Computed values

As measured, bulk PtCaAs (I41md) has a band gap of 0 eV (a metal, no gap). MVS predicts that the (11-20) face of hexagonal PtCaAs (P-6m2) (10.5 Å thick film) has a theoretical band gap of 0.00 eV.
SevenNet-l3i5 (machine-learned potential) gives Y at the Sc position (Y_Sc) in tetragonal MnSc2S4 (I4_1/amd) (1 of 8 replaced) (remark: not the ground state) a substitution energy of -0.29 eV.
SevenNet-0+D3(BJ) (machine-learned potential) predicts that the (010) face of orthorhombic Ba2Si (Pnma) (10.5 Å thick film) has a surface energy of 0.42 J/m².
In experiments on Sr2SiO4 (phase not stated), the formation enthalpy is -2304.5 kJ/mol, or -3.4121 eV/atom (298 K). r2SCAN gives orthorhombic Sr2SiO4 (Fddd) a formation energy of -3.28 eV per atom.
PBEsol predicts that the (100) surface of Pd3Te2 (Cmcm) (7.8 Å film) has a surface energy of 0.70 J/m².
PBEsol predicts that Ga substituting for Al (next to 3 Ni and 3 Pd) in Zr2PdNi3Al2 (P3m1) (1 in 8) has a substitution energy of 0.15 eV.
TM gives MgZnFe2Pd12 (I4/mmm) a density of states within about 0.4 eV of the Fermi level of 0.819 states/eV per atom, a spin polarisation near the Fermi level of -13.55 % and a largest spin moment on one atom of 3.259 μB.
HSE06 gives a neutral missing Cd atom (v_Cd) (site 1 of 2) in triclinic SnCdPbTe3 (P1) (supercell size: 36 atoms) a theoretical widest gap near the Fermi level of 0.201 eV and a theoretical gap between filled and empty levels of 0.000 eV.
mBEEF predicts that the (10-11) surface of Ta2N (P-31m) (13.4 Å film) (remark: doubtful: it includes the strain energy of another functional's geometry) has a surface energy of 2.83 J/m².
HSE06 predicts that W at the Bi position (W_Bi) in rhombohedral Bi3La8Te4Se (R-3m) (1 of 6 replaced) has a density of states within about 0.4 eV of the Fermi level of 0.384 states/eV per atom.
HISS gives a (110) slab of AlCo2Si (around 8 Å in thickness, indices relative to the ordered structure's axes) (remark: doubtful: a missing or small moment may come from starting with too little spin, or none) a density of states within about 0.2 eV of the Fermi level of 0.270 states/eV per atom.
r2SCAN+D3(BJ)-ATM predicts that tetragonal In2Sr4N (I4_1/amd) has a density of states within about 0.4 eV of the Fermi level of 0.422 states/eV per atom.
PBEsol gives Ir at the Cd position (Ir_Cd) in Sr2PbO4-type SnCd2O4 (1 of 8 replaced) a substitution energy of 3.63 eV.
PBEsol+DMFT gives Ag substituting for Ti in B2 TiCo (Pm-3m) (12.5% Ag) a largest lasting moment of a d shell in the paramagnet of 0.365 μB and a largest instantaneous moment of a d shell of 1.626 μB.
LDA predicts that Bi at the Sc position (Bi_Sc) in cubic Zr3ScO (Pm-3m) (1 of 8 replaced) has a density of states within about 0.4 eV of the Fermi level of 1.014 states/eV per atom.
HSE06 gives triclinic Ta2In2CO7 (P1) (dopants far apart) a theoretical gap between filled and empty levels of 1.715 eV.
r2SCAN predicts that N at the C position (N_C) in tetragonal NbTa4C4 (I4/m) (1 of 16 replaced) has a substitution energy of -0.72 eV.
r2SCAN+D3(BJ) predicts that monoclinic PdTa2S6 (C2/m) has a density of states within about 0.4 eV of the Fermi level of 0.102 states/eV per atom.
r2SCAN predicts that the (010) surface of CdSiN2 (Pna21) (10.0 Å film) has an electron affinity of 3.95 eV.
PBEsol gives tetragonal AlCuPt2 (P4/mmm) a density of states within about 0.4 eV of the Fermi level of 0.221 states/eV per atom.
r2SCAN gives tetragonal AuNbHf (P4/nmm) a density of states within about 0.2 eV of the Fermi level of 0.736 states/eV per atom.
PBEsol predicts that K4Mg4As2BiSb (I4mm) has a shear modulus (Hill average) of 16.62 GPa, a Young's modulus (Hill average) of 40.88 GPa, a highest zone-centre vibration of the computed cell of 293.3 cm⁻¹, an energy of mixing from K2Mg2AsBi and K2Mg2AsSb in the P4mm structure of 0.460 meV/atom, a Poisson's ratio (Hill average) of 0.230 and a longitudinal speed of sound in a polycrystal of 3.690 km/s.
LDA predicts that trigonal NiPt3Co2 (P-3) has a density of states within about 0.4 eV of the Fermi level of 1.244 states/eV per atom, a spin polarisation near the Fermi level of -46.72 % and a largest spin moment on one atom of 1.794 μB.
BEEF-vdW gives orthorhombic Ga6Ti5Hf (Immm) a density of states within about 0.4 eV of the Fermi level of 0.744 states/eV per atom.
HISS gives the (110) surface of ZnInSn (F-43m) (9.3 Å film) a theoretical band gap of 0.00 eV.
r2SCAN predicts that the (10-10) face of hexagonal InZrSc (P6_3/mmc) (13.0 Å thick film) has a work function of 3.58 eV.
rVV10 gives Sb at the Mn position (Sb_Mn) in tetragonal MnSe (P4/nmm) (1 of 16 replaced) a lattice constant a of 4.049 Å, a lattice constant c of 5.565 Å, a mean distance from the doped site to its 4 nearest neighbours of 2.838 Å and a change in volume per atom of 1.747 %.
PBEsol gives Au3Cu2 (Fmmm) a bulk modulus of 171 GPa.
PBEsol gives the (110) surface of Ta3In (P4/mmm) (7.2 Å film) a theoretical band gap of 0.00 eV.
HSE06 gives the (100) face of tetragonal Al2ZrSi (I4/mmm) (5.7 Å thick film) (remark: doubtful) a work function of 4.47 eV.
rVV10 predicts that SbSe23Cl12 (Cm) has a lattice constant a of 14.23 Å, a lattice constant b of 11.02 Å and a lattice constant c of 12.75 Å.
MS0 predicts that a neutral missing Sr atom (v_Sr) in monoclinic NbLuSr2O6 (P2_1/c) (supercell size: 40 atoms) has a net spin moment of the cell of 2 μB and a largest spin moment on one atom of 0.250 μB.